Calculated properties

- WHfS3Se in P3m1: rev-vdW-DF2 density 7.202 g cm⁻³, mean NN distance 2.503 Å, a-axis length 3.456 Å, lattice constant c 11.98 Å, ⟨d⟩ from the Hf site to its 6 NNs 2.513 Å
- Al3AsB2Sb4 in Imm2, no. 44: MACE-MPA-0 (machine-learned potential) E_f 0.14 eV per atom
- GeO8Si2Sn in Pmmm, no. 47: PBEsol cell volume per atom 9.4 Å3/atom
- manganese bismuth chloride (Mn2BiCl) in P4mm, no. 99: rev-vdW-DF2 computed energy gap 0.00 eV
- Cr2AlVSe6 in R3, on the lattice of Cr2AlNbSe6: PBE (remark: doubtful) average DOS within approximately ±0.2 eV of the Fermi level 0.135 states/eV per atom, spin polarisation in the vicinity of the Fermi level 93.81 %
- AlB5N6 in P3m1, no. 156, uniaxial strain ε = -1% along [1-100]: HSE06@PBE computed minimum direct band gap 6.044 eV
- corundum-type Ti2O3 in R-3c: PBE a-axis length 5.103 Å, lattice constant c 14.02 Å, density 4.530 g cm⁻³, mean NN distance 2.022 Å, d_min(O–first shell) 2.022 Å, longest O bond length in the first coordination shell 2.079 Å [experiment: a = 5.148, c = 13.636 Å (298 K), density = 4.58 g/cm³ (α-Al2O3 type, 296 K, X-ray density)]
- niobium titanium oxide (NbTiO4) in P4/mmm, no. 123, +1.6% uniaxial deformation along [001], cell otherwise fixed: PBEsol average DOS within approximately ±0.2 eV of the Fermi level 0.640 states/eV per atom, spin polarisation in the vicinity of the Fermi level 92.69 %, maximum spin magnetic moment on a single atom 0.381 μ_B, E_strain 4.230 meV per atom, stress along the uniaxial loading direction (positive for tension) 8.785 GPa
- ClCsI2Sn in P4/mmm, no. 123, P = 1 GPa: MACE-MPA-0 (machine-learned potential) cell volume per atom 42.5 Å3/atom
- AlB3N4 in Imm2, no. 44, P = 1.5 GPa: r2SCAN+D3(BJ) a-axis length 2.617 Å, unit-cell parameter b 26.44 Å, lattice constant c 4.467 Å, density 2.480 g cm⁻³, mean NN distance 1.493 Å, d_min(B–first shell) 1.398 Å
- lithium iron fluoride (LiFeF3) in Cmc2_1, no. 36, (001) plane strained biaxially by +1.2%: LDA magnetic moment per atom 0.00 μB per atom
- strontium titanium tin oxide (Sr2TiSnO6) in Fm-3m, no. 225, uniaxial strain ε = +1% along [110]: rigid-ion Morse (force field) cell volume per atom 12.8 Å3/atom
- Mg2Zn2S3Se in P3m1: SevenNet-l3i5 (machine-learned potential) bulk modulus B 58 GPa
- AsIn3P2 in Cc, no. 9, uniaxial strain ε = -0.5% along [001]: GFN1-xTB (tight binding) cell volume per atom 27.0 Å3/atom
- Sn2CGe in P63mc: PET-OMat-S (machine-learned potential) bulk modulus B 62 GPa
- potassium silver oxide (KAgO) in I4/mmm, no. 139: HSEsol computed minimum direct band gap 2.919 eV
- Cd2GeHfO6 in R3, no. 146, P = 4 GPa: HSE06 computed energy gap 3.92 eV
- wurtzite magnesium telluride in P6_3mc, no. 186, P = 4 GPa: rSCAN cell volume per atom 30.9 Å3/atom [experiment: MgTe (P63mc) at ambient pressure: volume = 32.42 Å³/atom (diffraction)]
- barium iron zirconium oxide (BaFe2ZrO6) in P4/mmm, no. 123: r²SCAN density 6.367 g cm⁻³, mean NN distance 2.051 Å, a-axis length 3.867 Å, lattice constant c 7.608 Å, ⟨d⟩ from the Zr site to its 12 NNs 2.563 Å
- ramsdellite titanium dioxide: revTPSS average electron effective mass 2.37 m0 [experiment: TiO2 (anatase, I41/amd): electron mass = 1 m_e (smallest effective mass, slightly oxygen-deficient)]
- magnesium gallium aluminum oxide (Mg3GaAlO6) in R3m, no. 160, uniaxial strain ε = +1.5% along [0001]: r²SCAN (remark: doubtful) harmonic mean of the directional hole effective masses 2.828 m0
- Ge2Mo3Si4 in Fmm2, no. 42: PBEsol average DOS within approximately ±0.2 eV of the Fermi level 0.106 states/eV per atom
- hafnium vanadium nitride (HfVN2) in P4/mmm, no. 123: r²SCAN (remark: not the ground state; doubtful) magnetic moment per atom 0.53 μB per atom
- rubidium iron telluride (RbFeTe2) in C2/c, no. 15, (100) plane strained biaxially by +0.75%: PBE a-axis length 7.987 Å, unit-cell parameter b 13.11 Å, lattice constant c 6.026 Å, density 4.512 g cm⁻³, mean NN distance 2.851 Å, d_min(Rb–first shell) 3.762 Å
- gallium aluminum oxide (GaAlO3) in R-3, no. 148, (0001) plane strained biaxially by +1.5%: r²SCAN computed minimum direct band gap 4.199 eV [experiment: GaAlO3 (alloy, R-3c): band gap = 6.45 eV (film, XPS energy-loss onset)]
- zirconium niobium silicide (ZrNbSi2) in Pmmm, no. 47, P = 7.5 GPa: PBE computed energy gap 0.00 eV
- indium aluminum nitride (InAl3N4) in P3m1, no. 156, (0001) biaxial strain, ε∥ = +2%, ε⊥ = 0: PBEsol harmonic mean of the directional hole effective masses 0.784 m0, E_strain 11.65 meV per atom, half-trace of the in-plane stress tensor (compression negative) 7.875 GPa
- CdClHgP in Pmm2, no. 25, (010) plane strained biaxially by -1.2%: MACE-MPA-0 (machine-learned potential) cell volume per atom 28.9 Å3/atom
- scandium gallium nitride (ScGa2N3) in Imm2, no. 44: PBEsol ΘD (elastic) 508.1 K
- Ge3SnTe4 in Cm, no. 8, (001) plane strained biaxially by -1%: MS2 harmonic mean of the directional hole effective masses 0.182 m0
- O8SiSn3 in Pmmm, no. 47, Pmmm ordering, 0% unlike pairs: rSCAN (remark: doubtful: it includes the strain energy of another functional's geometry) E_f -1.97 eV per atom
- intermetallic HfTa in Cm, no. 8: PBEsol average DOS within approximately ±0.2 eV of the Fermi level 1.427 states/eV per atom